Calculated properties

tetragonal ordered TlBr$_{0.5}$Cl$_{0.5}$ (I4$_{1}$md); HSE06; calculated E$_{g}$^dir: 2.92 eV
hexagonal lutetium nickel phosphide (LuNiP) (P6$_{3}$/mmc); r²SCAN; modulus of elasticity in shear: 72 GPa; Young's modulus E: 183 GPa
cubic manganese cobalt carbide (Mn$_{3}$CoC) (Pm-3m); r²SCAN; formation energy: 0.03 eV atom⁻¹
orthorhombic thallium indium bromide (Tl$_{2}$InBr$_{3}$) (Cmcm); r²SCAN+rVV10; volume: 32.3 Å³/atom
hexagonal thallium zinc vanadium oxide (TlZnVO$_{4}$) (P6$_{3}$); HSE06; calculated E$_{g}$^dir: 4.62 eV
ZnAl3SiN5 (P1); r²SCAN; compression modulus: 211 GPa
cubic Cs$_{3}$SeF (Pm-3m); diffusion Monte Carlo on cohesion (with LDA's fixed nodes); DMC cohesive energy: 3.02 eV atom⁻¹
rhombohedral Sm$_{7}$Ag$_{33}$In$_{8}$ intermetallic (R3m); r²SCAN; density ρ: 9.42 g/cm^3; energy above the lowest-energy combination of other phases: 40 meV per atom; density of states at the Fermi energy: 0.32 per eV per atom
hexagonal EuCdSn intermetallic (P-62m); r²SCAN+rVV10; formation energy: -0.64 eV atom⁻¹
hexagonal vanadium molybdenum gallium carbide (V$_{3}$Mo$_{2}$GaC$_{4}$) (P-6m2), no spin; r²SCAN; compression modulus: 261 GPa
trigonal magnesium zinc antimonide (MgZnSb) (P-3m1); HSE06; volume: 26.7 Å³/atom
rhombohedral barium gallium tin hydride (Ba$_{3}$GaSnH$_{5}$) (R3m); HSE06; calculated E$_{g}$^dir: 1.47 eV
orthorhombic scandium niobium vanadium carbide (Sc$_{2}$NbVC$_{4}$) (Pmmn); r²SCAN; density ρ: 5.20 g/cm^3; E$_{coh}$: 6.85 eV atom⁻¹; density of states at the Fermi energy: 0.20 per eV per atom
ScMnBi2 (Pnnm); r²SCAN; formation energy: -0.39 eV atom⁻¹
cubic lithium copper sulfide (Li$_{5}$Cu$_{3}$S$_{4}$) (P-43m); r²SCAN; formation energy: -1.00 eV atom⁻¹
rhombohedral rubidium tantalate (RbTaO$_{3}$) (R3m); r²SCAN; formation energy: -2.83 eV atom⁻¹
orthorhombic thallium mercury selenide (Tl$_{2}$Hg$_{3}$Se$_{4}$) (Pnna); HSE06; calculated E$_{g}$: 1.10 eV [measured: Tl2Hg3Se4 (C2/c): optical gap = 1.57 eV (at an unstated temperature)]
Eu2AlSiO6 (P4/mmm); r²SCAN; volume: 10.1 Å³/atom
trigonal MnCoGa$_{2}$ intermetallic (P-3m1); r²SCAN; magnetic moment: 0.00 μB per atom [measured: MnCoGa2 (Fm-3m): saturation moment per atom = 0.335 μB (5 K, magnetometry)]
Cs9Ni8O17 (P1); r²SCAN+U (remark: the magnetic order is undecided); largest local moment: 0.83 μB; volume magnetization μ$_{0M}$: 0.11 T; energy by which FM order is favored over the best competing order: 0.0 meV per magnetic atom
tetragonal rubidium silver copper fluoride (Rb$_{2}$AgCuF$_{6}$) (I4/mmm), no spin; r²SCAN; volume: 15.1 Å³/atom
monoclinic rhenium iridium silicide (ReIrSi$_{2}$) (P2$_{1}$); r²SCAN+rVV10; modulus of elasticity in shear: 85 GPa; Young's modulus E: 224 GPa
hexagonal MnBe$_{2}$ intermetallic (P6$_{3}$/mmc); r²SCAN; stabilisation energy of non-collinear magnetic order with respect to the lowest-energy collinear order: 0.0 meV per magnetic atom; energy lowering due to spin noncollinearity with the structure frozen: 0.0 meV per magnetic atom; energy gain of noncoplanar order over the lowest coplanar or collinear state: 0.0 meV per magnetic atom; energy gain ΔE of the lowest spin order identified, collinear or noncollinear, vs. the candidate's own order: 0.0 meV per magnetic atom; net magnetisation per magnetic atom with non-collinear spins allowed: 0.00 μB; magnetisation with non-collinear order allowed: 0.00 T
hexagonal calcium rhodium arsenide (CaRh$_{6}$As$_{4}$) (P-6m2); r²SCAN; density ρ: 9.32 g/cm^3; energy above the lowest-energy combination of other phases: 0 meV per atom; E$_{coh}$: 4.90 eV atom⁻¹; density of states at the Fermi energy: 0.47 per eV per atom